First-principles data

Within r²SCAN, a Sn atom occupying a Mo lattice site in scheelite-type BaMoO4 (1 in 8) is found to have a lattice constant a of 5.646 Å, a lattice constant c of 12.72 Å, a mean distance from the doped site to its 4 nearest neighbours of 1.957 Å and a change in volume per atom of 0.838 %. Within r²SCAN, hexagonal CaAuAs (P-6m2, hexagonal) is found to have a lattice constant a of 4.363 Å, a lattice constant c of 4.139 Å, a density of 7.593 g/cm³, a mean distance to the nearest neighbour of 2.766 Å and a shortest distance between two atoms of 2.519 Å. Within r²SCAN, a Te atom occupying a Cd lattice site in NaCl-type CdS (1 in 16) is found to have a lattice constant a of 5.483 Å, a mean distance from the doped site to its 6 nearest neighbours of 2.749 Å and a change in volume per atom of 1.652 %. Within r²SCAN, CaNi2Ga2 (I4/mmm) is found to have a lattice constant a of 4.098 Å, a lattice constant c of 9.784 Å, a density of 6.003 g/cm³, a mean distance to the nearest neighbour of 2.522 Å and a shortest distance between two atoms of 2.327 Å. Within r²SCAN, an Ag atom occupying a Cu lattice site in orthorhombic IrCu2Al4 (Cmmm, orthorhombic) (25% Ag) is found to have a lattice constant a of 6.145 Å, a lattice constant b of 8.164 Å, a lattice constant c of 4.130 Å, a mean distance from the doped site to its 12 nearest neighbours of 2.743 Å and a change in volume per atom of 3.325 %. monoclinic GaAlSbAs (Cm, monoclinic) was studied in GGA-PBEsol, where its lattice constant a equals 7.223 Å, its lattice constant b equals 4.170 Å, its lattice constant c equals 7.241 Å, its density equals 4.737 g/cm³, its mean distance to the nearest neighbour equals 2.507 Å and its mean distance from Sb to its 4 nearest neighbours equals 2.612 Å. Within r²SCAN, Co2Al3 (R-3m) is found to have a lattice constant a of 2.724 Å, a lattice constant c of 30.03 Å, a density of 5.131 g/cm³, a mean distance to the nearest neighbour of 2.458 Å and a shortest distance between two atoms of 2.448 Å. Within r²SCAN, Ir3Rh2 (I4/mmm) is found to have a lattice constant a of 2.704 Å and a lattice constant c of 19.16 Å. orthorhombic La3NbO7 (Cmcm, orthorhombic) was studied in HSE06, where its lattice constant a equals 11.13 Å, its lattice constant b equals 7.575 Å and its lattice constant c equals 7.769 Å. In experiments on La3NbO7 (Cmcm), a = 11.176, b = 7.639, c = 7.761 Å (polycrystal, X-ray diffraction, on the paper's own axes). Within r²SCAN, orthorhombic LaAgZn2 (Pnma, orthorhombic) is found to have a lattice constant a of 7.076 Å, a lattice constant b of 4.537 Å, a lattice constant c of 10.38 Å, a density of 7.527 g/cm³, a mean distance to the nearest neighbour of 2.761 Å and a shortest distance between two atoms of 2.624 Å. Within HSE06, a Sn atom occupying a Mg lattice site in ilmenite-type MgGeO3 (1 in 8) is found to have a lattice constant a of 4.994 Å, a lattice constant c of 14.00 Å, a mean distance from the doped site to its 6 nearest neighbours of 2.347 Å and a change in volume per atom of 4.213 %. An As atom occupying an Ir lattice site in L12 TiIr3 (Pm-3m, cubic) (1 in 24) was studied in r²SCAN, where its lattice constant a equals 3.855 Å, its mean distance from the doped site to its 12 nearest neighbours equals 2.762 Å and its change in volume per atom equals 0.266 %. A Cd atom occupying an Al lattice site (4-fold site) in orthorhombic SrAg2Al2 (Cmme, orthorhombic) (1 in 12) was studied in r²SCAN, where its lattice constant a equals 6.319 Å, its lattice constant b equals 6.447 Å, its lattice constant c equals 10.91 Å, its mean distance from the doped site to its 4 nearest neighbours equals 2.788 Å and its change in volume per atom equals 1.117 %. Within r²SCAN, Pd5SnGe (P4/mmm) is found to have a lattice constant a of 4.015 Å and a lattice constant c of 6.989 Å. Within r²SCAN, a Hf atom occupying a Ta lattice site (site 1 of 2) in trigonal Ti2TaNbC2 (P3m1, trigonal) (12.5% Hf) is found to have a lattice constant a of 3.093 Å, a lattice constant c of 19.76 Å, a mean distance from the doped site to its 3 nearest neighbours of 2.251 Å and a change in volume per atom of 0.551 %. Sr2AgCuAs2 (P-6m2) was studied in r²SCAN, where its lattice constant a equals 4.407 Å and its lattice constant c equals 8.459 Å.